Calculated properties

Ag2GeO3 (Cc) | r2SCAN0 | theoretical Eg^dir 2.932 eV
BaSrAg2Te2F2 (P4mm, No. 99) | CAM-B3LYP | theoretical Eg^dir 4.846 eV
RbMgCuTe2 (I-4m2, No. 119), +2% [110] uniaxial strain | DD-RSH-CAM | theoretical Eg^dir 3.096 eV
alpha-boric oxide, +3% [0001] uniaxial strain | WC | theoretical Eg^dir 6.563 eV
thoreaulite (Ta2SnO6) | DD-RSH-CAM | theoretical Eg^dir 3.617 eV
In2Ga4SeS5 (Cm) | evGW@r2SCAN | theoretical Eg^dir 2.507 eV
boron monosulfide (BS) (Fmm2, No. 42), using the BSe cell parameters | HSE06+D3 | theoretical Eg^dir 3.695 eV
Sn5SSe9 (P3m1, No. 156) | HISS+SOC | theoretical Eg^dir 1.769 eV
AgRhSe2 (R-3m) | hybrid DFT (HSE06) | theoretical Eg^dir 1.275 eV
CuAg3Zn2Si2S8 (P1, No. 1), +2% [010] uniaxial strain, lateral dimensions fixed | DFT (r2SCAN) | theoretical Eg^dir 1.606 eV
Ga2In4P5As (P3m1, No. 156) | evGW@r2SCAN | theoretical Eg^dir 1.063 eV
Pb4SeS3 (Cmmm, No. 65) | HSE12 | theoretical Eg^dir 0.966 eV
Sr2SiS4 (P21/m, No. 11) | hybrid DFT (HSE06) | theoretical Eg^dir 4.169 eV; vs experiment: optical gap 4.35 eV (roughly, the onset of absorption, at an unstated temperature, by diffuse reflectance, on a powder)
CH7N7O4 (Pc, No. 7) | HSE06+D3 | theoretical Eg^dir 3.917 eV
Ru2As2TeSe (P-1, No. 2) | GLLB-SC | theoretical Eg^dir 1.198 eV
Ba3SrMg2Si4O14 (Cm, No. 8), +2% [010] uniaxial strain | hybrid DFT (HSE06) | theoretical Eg^dir 6.329 eV | strain-induced change in total energy 2.312 meV per atom | σ (uniaxial, tension positive) 2.669 GPa